r2SCAN gives AlZr6N8 (Fm-3m) a formation energy per atom of -1.8 eV per atom. r²SCAN+U gives CaCo6O12 (P-1, No. 2) a formation energy per atom of -1.2 eV per atom. r²SCAN+rVV10 gives SrPo (strontium polonide) (Fm-3m, No. 225) a formation energy per atom of -1.8 eV per atom. r²SCAN+rVV10 gives ordered In0.5Al0.5Se (I4/mcm, No. 140) a formation energy per atom of -0.8 eV per atom. r2SCAN predicts that Ba2Cu2KRb3 (P3, No. 143) has a formation energy per atom of 0.0 eV per atom. r2SCAN gives CdMg2Sb6Sr3Zn3 (Cm, No. 8) a formation energy per atom of -0.7 eV per atom. HSE06 gives Hg2NbO6Sb (C2, No. 5) a formation energy per atom of -1.5 eV per atom. PBEsol gives Li3Co4Si8 (Pm-3m) a formation energy per atom of -0.4 eV per atom. r²SCAN+U gives α-cobalt sulfate a formation energy per atom of -1.6 eV per atom. As measured, it has a formation enthalpy of -888 kJ/mol (powder, 298.15 K, calorimetry). r²SCAN+rVV10 gives O5Tl5V (P1, No. 1) a formation energy per atom of -1.4 eV per atom. rev-vdW-DF2 predicts that Ba9Bi4C6H6Te4I5F17 (P3, No. 143) has a formation energy per atom of -2.2 eV per atom. HSEsol gives MgH2 (magnesium hydride) (Pa-3, No. 205) a formation energy per atom of -0.2 eV per atom. Experimentally, MgH2 (rutile, P42/mnm) has a formation enthalpy of -75.3 kJ/mol. r²SCAN+rVV10 gives Se3Te3 (R-3, No. 148) a formation energy per atom of 0.0 eV per atom. r2SCAN gives LaMn (Pm-3m, No. 221) a formation energy per atom of 0.1 eV per atom. r2SCAN predicts that IrGe4 (P3121) has a formation energy per atom of -0.1 eV per atom. r2SCAN gives Bi2CaF10Sr6 (I4/mmm, No. 139) a formation energy per atom of -3.6 eV per atom.